Computed values

## LaOBr (space group P4/nmm, tetragonal)
r2SCAN+D4 results
unit-cell parameter a: 4.143 angstrom
lattice constant c: 7.494 angstrom
lab value: a = 4.145, c = 7.359 Å (PbFCl type)

## perovskite YTiO3 (space group Pnma, orthorhombic)
rev-vdW-DF2 results
Ti spin moment: 0.62 μB
lab value: ordered moment = 0.77 μB (powder, for Ti, low temperature, neutron diffraction)

## KCu3S2 (space group C2/m, monoclinic), at the r2SCAN geometry
DD-r2SCANH with spin-orbit coupling results
calculated minimum direct energy gap: 1.77 eV
lab value: band gap = 1.46 eV (powder, UV-vis absorption)

## cotunnite-type CaH2
r2SCAN0 results
unit-cell parameter a: 5.889 angstrom
lattice parameter b: 3.555 angstrom
lattice constant c: 6.759 angstrom
lab value: a = 5.925, b = 3.581, c = 6.776 Å (diffraction, on the paper's own axes)